DFT results

SevenNet-l3i5 (machine-learned potential) run on Ba2AgB2O6 (C2/m) finished: lowest optical phonon frequency at Γ (imaginary shown as negative) = 80.57 cm^-1
non-SCC DFTB (tight binding) run on high quartz (SiO2) finished: V/N = 13.0 Å³/atom; vs measured: volume 13.23 Å³/atom (diffraction)
TM run on HfTi4W5 (P4/mmm) finished: E_f = 0.14 eV/atom
rev-vdW-DF2 run on LaFCl2 (R3m), +1% uniaxial strain along [1-100] finished: directionally averaged hole effective mass (harmonic mean) = 1.114 m₀, ΔE vs. the undeformed cell = 0.573 meV per atom, longitudinal stress in uniaxial tension (+) or compression (−) = 0.766 GPa